Computed values

TlCl (Fm-3m)
functional: HSE06
computed band gap: 3.17 eV
experiment: TlCl (Pm-3m): band gap 3.22 eV (indirect)

Hf₂CoPtSi₄ (Pm)
functional: LDA
computed band gap: 0.00 eV

Rb₅CuSe₃ (P6̄2m), +2% biaxial strain in the (11-20) plane
functional: PBE
computed band gap: 0.30 eV

cubic BaZrO₃, +1.5% biaxial strain in the (001) plane
functional: HSE06@PBE
computed band gap: 4.84 eV
experiment: unstrained BaZrO3 (perovskite, Pm-3m): band gap 5.0 eV (powder, optical spectroscopy)

Ba₂ZrSnO₆ (Fm3̄m)
functional: WC
computed band gap: 3.70 eV
experiment: BaZr0.5Sn0.5O3 (alloy, Pm-3m): band gap 4.2 eV (UV-vis diffuse reflectance at room temperature)

WSSe (P3̄m1), -2.4% uniaxial strain along [1-100]
functional: PBE0
computed band gap: 1.94 eV
experiment: WSSe (P3m1): optical gap 1.84 eV (film, 1 layer, photoluminescence band centre)

NaSnP (P63mc)
functional: PBE0
computed band gap: 1.81 eV
experiment: band gap 0.95 eV (powder, diffuse reflectance)

GeTiO₄ (Cmmm)
functional: B3LYP
computed band gap: 3.15 eV

Rb₃Cl₂Br (P3̄m1)
functional: r2SCAN
computed band gap: 5.06 eV

ordered Nb₀.₅Ta₀.₅P (P6̄m2)
functional: PW91
computed band gap: 0.00 eV

Mo2SSe3, sheet, -1.5% uniaxial strain along a shortest lattice vector
functional: HSE06@PBE
computed band gap: 2.10 eV

cubic perovskite KNiF₃ (Pm3̄m), +1.5% biaxial strain in the (001) plane, other dimensions held
functional: PBEsol+U
remark: not the ground state
computed band gap: 3.32 eV
experiment: unstrained KNiF3 (cubic perovskite, Pm-3m): band gap 6.2 eV (approximate value)

SnO, sheet
functional: r2SCAN
computed band gap: 3.43 eV

LiRuF₆ (R3̄)
functional: PBE
computed band gap: 1.16 eV

FeCoPdIr (Pmmm)
functional: BLYP
computed band gap: 0.00 eV

NbMoSe₃S (P3m1), +1.5% biaxial strain in the (0001) plane
functional: PBE+D3(BJ)
computed band gap: 0.00 eV

α-AlPO₄
functional: LDA
computed band gap: 5.39 eV
experiment: AlPO4 (phase not stated): optical gap 8.1 eV

NaH₂P₃O₉ (P1̄)
functional: HSE06@PBE
computed band gap: 7.79 eV

Pb₂ZrHfO₆ (P4mm)
functional: r2SCAN
computed band gap: 2.62 eV

YScGaN₃ (P3m1), -1% uniaxial strain along [11-20]
functional: GLLB-SC
computed band gap: 2.29 eV

Cs₂LiVO₄ (Cmc2₁), +2% biaxial strain in the (001) plane
functional: r2SCAN
computed band gap: 4.50 eV
experiment: unstrained Cs2LiVO4 (orthorhombic Cmc21): band gap 3.7 eV (powder, UV-vis-NIR diffuse reflectance)

ordered In₀.₂₅Ga₀.₇₅N (P3m1)
functional: RPBE
computed band gap: 0.90 eV
experiment: In0.25Ga0.75N (alloy, wurtzite, P63mc): band gap 2.71 eV (film, spectroscopic ellipsometry)

SnNbS₂Se₂ (P3m1), at 8 GPa
functional: PBE+D3(BJ)
computed band gap: 0.00 eV

matlockite (PbFCl) (P4/nmm), -1.5% biaxial strain in the (001) plane
functional: GLLB-SC
computed band gap: 5.87 eV
experiment: unstrained PbFCl (P4/nmm): band gap 5.2 eV (single crystal, reflection spectroscopy)